With GGA-PBEsol, we obtain for Mg3ZnO4 (space group Pm-3m) a VRH shear modulus G of 111.5 GPa, a polycrystalline Young's modulus (Hill) of 273.8 GPa, a C11 of 288.4 GPa, a C12 of 107.6 GPa and a C44 of 128.3 GPa.
With rev-vdW-DF2, we obtain for Sn4PtS10 (space group P-3m1) a harmonic average of the effective mass of holes over crystal directions of 2.084 m0.
Calculations on SrAl2ZrO6 (space group I-42m) (in the BaAl2ZrO6 lattice) with r²SCAN yield a harmonic average of the effective mass of holes over crystal directions of 1.042 m0.
With GGA-PBEsol, we obtain for ZnTe (biaxial ε∥ = +3%, (001) plane) (remark: doubtful) a direction-averaged optical dielectric constant of 9.306. In experiments on unstrained ZnTe (F-43m), the electronic permittivity is 7.28 (300 K).
With GGA-PBE, we obtain for hcp Cu a DOS within ~0.2 eV of EF of 0.332 states/eV per atom, an average electron speed at the Fermi level of 9.613 10⁵ m/s, a VRH shear modulus G of 49.55 GPa, a polycrystalline Young's modulus (Hill) of 132.8 GPa, a relative energy vs. the I4/mmm polymorph of -30.17 meV/atom and a νH of 0.340. Measurements on Cu (Fm-3m) find a Young's modulus of 125 GPa (annealed) and a Poisson's ratio of 0.35 (298 K). Measurements on Cu (fcc, Fm-3m) find a shear modulus of 48.3 GPa.
Calculations on Cd5S3SeTe (space group Imm2) with LDA yield an E_f of -0.6 eV/atom.
With MS2, we obtain for a two-dimensional crystal of TiPbSe2Te2 (remark: doubtful: it includes the strain energy of another functional's geometry) an E_f of -0.5 eV/atom.
Calculations on PbGe5C6 (space group P3m1) with PBEsol+D3 yield a harmonic average of the effective mass of holes over crystal directions of 0.469 m0.
With vdW-DF, we obtain for TaMoP2Cl2 (space group P-6m2) (at 1 GPa) a DOS within ~0.2 eV of EF of 0.707 states/eV per atom.
With GGA-PBE, we obtain for Pt3Cu (space group P-6m2) a DOS within ~0.2 eV of EF of 1.091 states/eV per atom and an average electron speed at the Fermi level of 4.369 10⁵ m/s.
Calculations on ErPt5 (space group P6/mmm) (uniaxial [11-20] strain of -0.8%) with GGA-PBEsol yield a DOS within ~0.2 eV of EF of 1.407 states/eV per atom, a spin polarisation near the Fermi level of -52.96 %, a maximum spin magnetic moment on a single atom of 2.537 μB, a strain-induced change in total energy of 0.830 meV/atom and an axial stress under uniaxial loading (tensile positive) of -1.920 GPa.
With PET-OMat-S+D3(BJ) (machine-learned potential), we obtain for GaSc5N6 (space group P-6m2) an E_f of -1.7 eV/atom.
With GGA-PBE, we obtain for Ti (space group P6/mmm) (at 4 GPa) a (V − V0)/V0 of -3.252 %.
Calculations on CuSnAl4O8 (space group C2/m) with SevenNet-l3i5 (machine-learned potential) yield a V/N of 11 A^3/atom.
With r²SCAN, we obtain for IrSb3 (space group Im-3) ([111] axis strained by -2.4%, remaining dimensions unchanged) an avg. NN distance rNN of 2.611 angstrom, a shortest bond length from Ir to its first coordination sphere of 2.606 angstrom and a largest Ir–ligand distance in the first coordination shell of 2.623 angstrom.
With SevenNet-0 (machine-learned potential), we obtain for SnGe2Si3N8 (space group C2) a Debye temperature derived from elastic moduli of 646.7 K.